DFT results

We ran MS-PBEl on Zr3MoCN3 (P4/mmm) and found that its density of states within about 0.2 eV of the Fermi level is 0.471 states/eV per atom. When manganese(II) carbodiimide (P6_3/mmc) (in the CoCN2 lattice) is calculated with r2SCAN, the mean distance to the nearest neighbour is 1.415 Å and the mean distance from the Mn site to its 6 nearest neighbours is 2.034 Å. We ran r2SCAN on Y3FeGa5 (P-62m) (remark: doubtful) and found that its energy of formation is -0.6 eV/atom. When Hf5C4Se (R-3m) is calculated with HISS, the density of states within about 0.2 eV of the Fermi level is 0.358 states/eV per atom. We ran PET-OMat-S (machine-learned potential) on CoFe (C2/m) and found that its volume is 10 Å³/atom. In experiments on CoFe (Pm-3m), the volume is 11.66 Å³/atom (diffraction). When CrC2 (P6/mmm) is calculated with LDA (remark: not the ground state), the spin polarisation near the Fermi level is 27.53 %. We ran vdW-DF on ZrPt6Ag (P4/mmm) (biaxial ε_∥ = -2.4%, (001) plane) and found that its density of states within about 0.2 eV of the Fermi level is 0.800 states/eV per atom. When zinc silicon nitride (R3m) is calculated with PBEsol+D3(BJ), the hole mass (harmonic mean over directions) is 0.597 m_e. When YRuIr (Imma) (biaxial ε_∥ = -2.4%, (001) plane) is calculated with PET-MAD-S 1.6 (machine-learned potential), the energy relative to the unstrained cell is 13.41 meV/atom and the mean in-plane stress, positive in tension is -5.358 GPa. When In3Sb2As (I4/mmm) (-0.8% uniaxial strain along [110]) is calculated with r2SCAN, the density of states within about 0.2 eV of the Fermi level is 0.544 states/eV per atom, the energy relative to the unstrained cell is 0.582 meV/atom and the uniaxial stress, positive in tension is -0.931 GPa. When TaWS2Se2 (P-3m1) is calculated with r2SCAN+D3(BJ)-ATM, the energy of formation is -0.9 eV/atom. When Al3Ni4 (I4/mmm) is calculated with PET-OMat-S (machine-learned potential), the energy of formation is -0.4 eV/atom. When diphosphorus trisulfide (Pnma) is calculated with CAM-B3LYP, the computed band gap is 3.8 eV. We ran r2SCAN on TiGeO4 (I-4) and found that its computed band gap is 4.6 eV. When Sr2ZnAg4Ga3 (P-4m2) is calculated with PET-OMAD-S (machine-learned potential), the elastic constant C44 is 23.97 GPa, the Poisson's ratio (Hill average) is 0.361, the longitudinal speed of sound in a polycrystal is 3.523 km/s, the transverse speed of sound in a polycrystal is 1.642 km/s and the elastic Debye temperature is 199.3 K. We ran SCAN+rVV10 on Zn3CdPb4As6Sb2 (P1) (remark: doubtful: it includes the strain energy of another functional's geometry) and found that its energy of formation is 0.0 eV/atom. When ordered In0.6Al0.4N (R-3m) is calculated with r2SCAN, the lattice constant a is 3.121 Å, the lattice constant c is 38.73 Å, the density is 7.146 g/cm³ and the mean distance to the nearest neighbour is 2.179 Å. We ran GW (G0W0@PBE) on LiTaTe2 (P6_3/mmc) and found that its computed band gap is 0.8 eV. We ran PET-OMAD-S+D3(BJ) (machine-learned potential) on rhombohedral cadmium metastannate (-1% uniaxial deformation along [11-20]) and found that its volume is 13 Å³/atom. When W3MoO12 (Pmm2) (+1% biaxial strain in the (010) plane) is calculated with r2SCAN (remark: doubtful), the hole mass (harmonic mean over directions) is 1.609 m_e. When Li2WF6 (P-31m) (P-31m order with 67% unlike pairs) is calculated with PET-MAD-S 1.6 (machine-learned potential), the volume is 11 Å³/atom. We ran HSE06+D3 on fcc argon and found that its lattice constant a is 5.546 Å, its density is 1.555 g/cm³, its mean distance to the nearest neighbour is 3.922 Å, its shortest distance from Ar to its first shell of neighbours is 3.922 Å and its longest distance from Ar to its first shell of neighbours is 3.922 Å. In experiments on it, a = 5.3 Å (fcc, very low temperature) and the density is 1.77 g/cm³ (solid, solid). We ran LDA on CoAu3 (Pm-3m) (remark: not the ground state) and found that its computed band gap is 0.0 eV. We ran PBEsol on Mg2YSbO6 (R3) (in the Mg2YBiO6 lattice) and found that its mean electron mass is 0.40 m_e. When BaGeO3 (R-3m) (on the lattice of BaSiO3) is calculated with HSE06, the elastic constant C33 is 463.2 GPa, the elastic constant C44 is 80.16 GPa, the Poisson's ratio (Hill average) is 0.286, the longitudinal speed of sound in a polycrystal is 6.770 km/s, the transverse speed of sound in a polycrystal is 3.707 km/s and the elastic Debye temperature is 541.2 K. We ran SCAN on Mn4GaC2As (P-6m2) (under 1.5 GPa) and found that its volume is 11 Å³/atom. We ran PBEsol on IrRhGe4 (P4/mmm) and found that its energy of formation is -0.3 eV/atom. We ran PBEsol on Mg3TeSe2 (Immm) and found that its hole mass (harmonic mean over directions) is 0.453 m_e, its shear modulus (Hill average) is 39.15 GPa, its Young's modulus (Hill average) is 96.19 GPa, its median energy of the optical transitions is 4.927 eV and its Poisson's ratio (Hill average) is 0.229. We ran PBEsol+SOC on cubic perovskite CaNbO3 and found that its density of states within about 0.2 eV of the Fermi level is 0.238 states/eV per atom. We ran rev-vdW-DF2 on silver(I) cyanide (R3m) (biaxial ε_∥ = +1%, (11-20) plane) and found that its volume is 19 Å³/atom. We ran r2SCAN on LiCuAlGaSe4 (Ama2) and found that its mean electron mass is 0.16 m_e. When YGeTaO6 (P312) (biaxial ε_∥ = -1%, (0001) plane) is calculated with HSE06, the computed band gap is 5.2 eV.